Computed values

- ordered Cd0.25Zn0.75Te [P1], aluminum substitutional on cadmium, 1-in-4 replacement: r²SCAN lattice constant a 4.383 angstrom, lattice parameter b 7.664 angstrom, lattice parameter c 7.604 angstrom, avg. dopant–NN distance (4 neighbors) 2.663 angstrom, change in average atomic volume -0.009 %
- orthorhombic BeN2Si [Pna2_1], silver substitutional on beryllium, 1-in-8 replacement: HSE06 lattice constant a 5.051 angstrom, lattice parameter b 5.858 angstrom, lattice parameter c 4.707 angstrom, avg. dopant–NN distance (4 neighbors) 2.115 angstrom, change in average atomic volume 5.130 %
- triclinic CuO4W [P-1], tantalum substitutional on tungsten, 1-in-4 replacement: r²SCAN (remark: not the ground state) lattice constant a 4.712 angstrom, lattice parameter b 4.905 angstrom, lattice parameter c 5.857 angstrom, avg. dopant–NN distance (6 neighbors) 2.005 angstrom, change in average atomic volume 0.117 %
- K2InBiBr6 [R3], As substituting for Bi, 1 in 4: r²SCAN lattice constant a 8.010 angstrom, lattice parameter c 20.63 angstrom, avg. dopant–NN distance (6 neighbors) 2.693 angstrom, change in average atomic volume -2.272 %
- ordered Si0.5Sn0.5 [Pmna]: r²SCAN lattice constant a 4.191 angstrom, lattice parameter b 8.550 angstrom, lattice parameter c 5.949 angstrom
- Pb7S5Se2 [C2/m], bismuth substitutional on lead (site 1 of 4), 1-in-21 replacement: r²SCAN lattice constant a 7.412 angstrom, lattice parameter b 4.253 angstrom, lattice parameter c 24.49 angstrom, avg. dopant–NN distance (6 neighbors) 2.871 angstrom, change in average atomic volume -0.021 %
- ordered Ta1.75Nb0.25N [P3m1], carbon substitutional on nitrogen (site 4 of 4), 1-in-16 replacement: r²SCAN lattice constant a 3.087 angstrom, lattice parameter c 19.52 angstrom, avg. dopant–NN distance (6 neighbors) 2.167 angstrom, change in average atomic volume 0.187 %
- As3Cd2I [C2/c], selenium substitutional on iodine, 25% Se substitution: r²SCAN lattice constant a 8.481 angstrom, lattice parameter b 9.673 angstrom, lattice parameter c 7.947 angstrom, avg. dopant–NN distance (2 neighbors) 2.667 angstrom, change in average atomic volume -2.408 %
- Mn4TaTi [F-43m], chromium substitutional on manganese, 1-in-16 replacement: r²SCAN (remark: doubtful: the cells may be in different spin or electronic states, so their differences needn't come from the stated change) lattice constant a 6.916 angstrom, avg. dopant–NN distance (6 neighbors) 2.395 angstrom, change in average atomic volume 3.519 %
- AgIn2Zr [P4/mmm], hafnium substitutional on zirconium, 1-in-8 replacement: r²SCAN lattice constant a 4.429 angstrom, lattice parameter c 4.230 angstrom, avg. dopant–NN distance (12 neighbors) 3.074 angstrom, change in average atomic volume -0.236 %
- L12 Pt3Ti [Pm-3m]: r²SCAN lattice constant a 3.921 angstrom, density ρ 17.44 g/cm³, avg. NN distance rNN 2.772 angstrom, shortest interatomic distance d_min 2.772 angstrom; vs lab value: a = 3.916 Å (experimental value quoted from earlier literature)
- CoC14N2H18O5 [Pm], F substituting for O (site 1 of 5), 1 in 5: r²SCAN+rVV10 lattice constant a 6.224 angstrom, lattice parameter b 7.006 angstrom, lattice parameter c 10.91 angstrom, avg. dopant–NN distance 1.406 angstrom, change in average atomic volume 5.050 %
- TaSnSe2 [P63/mmc]: r²SCAN lattice constant a 3.436 angstrom, lattice parameter c 18.47 angstrom; vs lab value: a = 3.42, c = 18.38 Å (powder X-ray diffraction)
- Co3AgCu [Pm], Mg substituting for Cu (site 2 of 2), 1 in 8: PBEsol lattice constant a 2.560 angstrom, lattice parameter b 4.172 angstrom, lattice parameter c 11.36 angstrom, avg. dopant–NN distance (12 neighbors) 2.580 angstrom, change in average atomic volume 1.002 %
- HfS8SnZr2 [P3m1]: r²SCAN+D3(BJ) lattice constant a 3.657 angstrom, lattice parameter c 23.51 angstrom
- AgZn2Zr3 [P4/mmm], niobium substitutional on zirconium (13-fold site), 1-in-12 replacement: PBEsol lattice constant a 3.031 angstrom, lattice parameter c 11.76 angstrom, avg. dopant–NN distance (13 neighbors) 2.995 angstrom, change in average atomic volume -1.599 %
- MoTa5 [C2/m], hafnium substitutional on tantalum (site 3 of 3), 1-in-20 replacement: r²SCAN lattice constant a 4.641 angstrom, lattice parameter b 14.02 angstrom, lattice parameter c 3.273 angstrom, avg. dopant–NN distance (14 neighbors) 3.061 angstrom, change in average atomic volume 0.784 %
- NbW3Mo2 [P4/mmm], V substituting for W (next to 8 W), 1 in 12: r²SCAN lattice constant a 3.171 angstrom, lattice parameter c 9.549 angstrom, avg. dopant–NN distance (8 neighbors) 2.730 angstrom, change in average atomic volume -0.678 %
- Ba2BiNbO6 [I4/m]: r²SCAN lattice constant a 6.028 angstrom, lattice parameter c 8.674 angstrom
- Pt2ScSi2 [P4/nmm]: r²SCAN lattice constant a 3.914 angstrom, lattice parameter c 10.54 angstrom, density ρ 10.11 g/cm³, avg. NN distance rNN 2.497 angstrom, shortest interatomic distance d_min 2.328 angstrom
- Rh3Cu4 [I4/mmm]: r²SCAN lattice constant a 2.682 angstrom, lattice parameter c 24.41 angstrom
- Pd2Se6Te [P-31m]: PBEsol lattice constant a 6.702 angstrom, lattice parameter c 4.812 angstrom, density ρ 7.223 g/cm³, avg. NN distance rNN 2.582 angstrom, shortest interatomic distance d_min 2.555 angstrom
- Al2Se6Zn3 [R3], bismuth substitutional on selenium (site 1 of 4), 1-in-24 replacement: r²SCAN lattice constant a 6.889 angstrom, lattice parameter c 19.53 angstrom, avg. dopant–NN distance (4 neighbors) 2.656 angstrom, change in average atomic volume 1.584 %
- O7Sc2V2 [C2/m]: r²SCAN lattice constant a 6.251 angstrom, lattice parameter b 8.915 angstrom, lattice parameter c 5.092 angstrom
- N4Nb2TaTi [P4mm]: r²SCAN lattice constant a 3.059 angstrom, lattice parameter c 8.924 angstrom
- B4YZr [P6/mmm]: r²SCAN lattice constant a 3.219 angstrom, lattice parameter c 7.449 angstrom, density ρ 5.549 g/cm³, avg. NN distance rNN 2.116 angstrom, shortest interatomic distance d_min 1.858 angstrom
- AlGe3Rh4Y2 [P-4m2], gold substitutional on rhodium (site 1 of 3), 25% Au substitution: r²SCAN lattice constant a 4.125 angstrom, lattice parameter c 10.54 angstrom, avg. dopant–NN distance (4 neighbors) 2.558 angstrom, change in average atomic volume 2.646 %
- Ga4NP2As [Cm], S substituting for P (site 2 of 4), 1 in 12: r²SCAN lattice constant a 6.494 angstrom, lattice parameter b 3.754 angstrom, lattice parameter c 24.59 angstrom, avg. dopant–NN distance (4 neighbors) 2.418 angstrom, change in average atomic volume 0.686 %
- AlO4Sr2 [I4/mmm]: r²SCAN lattice constant a 3.785 angstrom, lattice parameter c 12.52 angstrom, density ρ 4.927 g/cm³, avg. NN distance rNN 2.086 angstrom, shortest interatomic distance d_min 1.893 angstrom
- GaGeInTe3 [P3m1]: r²SCAN lattice constant a 4.268 angstrom, lattice parameter c 10.40 angstrom
- O2Sc5 [C2/c], carbon substitutional on oxygen, 12.5% C substitution: r²SCAN lattice constant a 14.32 angstrom, lattice parameter b 5.548 angstrom, lattice parameter c 6.156 angstrom, avg. dopant–NN distance (6 neighbors) 2.275 angstrom, change in average atomic volume 1.009 %
- K2O6RuTa [Fm-3m]: r²SCAN (remark: not the ground state) lattice constant a 7.888 angstrom